formula & symmetry & method & remark & volume per atom [Å³/atom] & experiment \\
\hline
In2PO5 & P-1 & DFT-PBE & - & 13.1 & volume 12.28 Å³/atom (diffraction) \\
GeO2 (germanium(IV) oxide) & P6_422 & SevenNet-l3i5 (machine-learned potential) & - & 16.8 & GeO2 (P42/mnm): volume 9.23 Å³/atom (diffraction) \\
Ti2BiAlO6 & R3 & DFT-PBEsol & - & 11.0 & - \\
molysite (iron trichloride) & - & rVV10 & not the ground state & 23.2 & volume 23.04 Å³/atom (diffraction) \\
ε-elemental iron & - & EAM (force field) & - & 12.3 & Fe (Im-3m): volume 11.76 Å³/atom (298 K, diffraction) \\
TaNb3O10 & Pm & DFT-PBEsol & - & 17.3 & - \\
Si3CGe2 & P3m1 & PET-MAD-S 1.6 (machine-learned potential) & - & 17.4 & - \\
Ge3C & P-4m2 & DFT-PBEsol & - & 16.9 & - \\
HfNb2 & P-3m1 & DFT-PBEsol & - & 18.6 & - \\
PtPdSi2 & P2_1/m & SevenNet-l3i5 (machine-learned potential) & - & 15.3 & - \\
PbGe3Te4 & Cm & DFT-r2SCAN & - & 29.9 & - \\
MoTi3S8 & Cmmm & PET-OMat-S (machine-learned potential) & - & 19.5 & - \\
Se5S4 & P1 & PBE+D3(BJ) & - & 23.6 & - \\
Y2O3 (yttrium sesquioxide) & P-42_1c & MACE-MPA-0 (machine-learned potential) & - & 18.5 & Y2O3 (Ia-3): volume 15.07 Å³/atom (298 K, diffraction) \\
SnGeCSi5 & Amm2 & DFT-PBEsol & - & 17.8 & - \\
LaSO & Cmce & DFT-r2SCAN & - & 19.5 & volume 19.43 Å³/atom (diffraction) \\
TiTa2NbC4 & P-1 & DFT-PBEsol & - & 10.7 & - \\
NbW3S8 & Pm & rev-vdW-DF2 & - & 18.4 & - \\
ordered Ge0.7Si0.3 & Imm2 & GFN1-xTB (tight binding) & - & 23.6 & - \\
W (wolfram) & - & DFT-PBEsol & - & 15.7 & volume 15.85 Å³/atom (298 K, diffraction) \\
InN (indium mononitride) & F-43m & PET-OMat-S (machine-learned potential) & - & 16.1 & InN (P63mc): volume 15.39 Å³/atom (diffraction) \\
Hf2Ga & I4/mcm & DFT-PBEsol & - & 19.1 & volume 19.74 Å³/atom (diffraction) \\
LiFeN & P6_3mc & DFT-PBEsol & - & 10.5 & - \\
MgZnSiO4 & Imma & MACE-MPA-0 (machine-learned potential) & - & 9.9 & - \\
Sn2Sb2Se2Te3 & Cm & DFT (LDA) & - & 30.1 & - \\
Sr2Ge (distrontium germanide) & Pnma & CHGNet 0.3.0 (machine-learned potential) & doubtful: it relaxed to a cell whose proportions differ from the given one's by over 8% & 34.8 & volume 33.67 Å³/atom (diffraction) \\
MgCO3 & Pnma & DFT-PBE & - & 9.9 & MgCO3 (R-3c): volume 9.32 Å³/atom (diffraction) \\
Si2GeC & P-4m2 & DFT-PBEsol & - & 15.0 & - \\
IrPtGe2 & Pmn2_1 & DFT-PBEsol & - & 15.7 & - \\
orthorhombic calcium metastannate & - & DFT-PBE & - & 12.8 & volume 12.42 Å³/atom (diffraction) \\
ordered Sn0.5Ge0.25Si0.25 & R3m & DFT (LDA) & - & 27.0 & - \\
glaserite-type K3ScV2O8 & - & DFT-PBE & - & 15.9 & volume 15.36 Å³/atom (293 K, diffraction) \\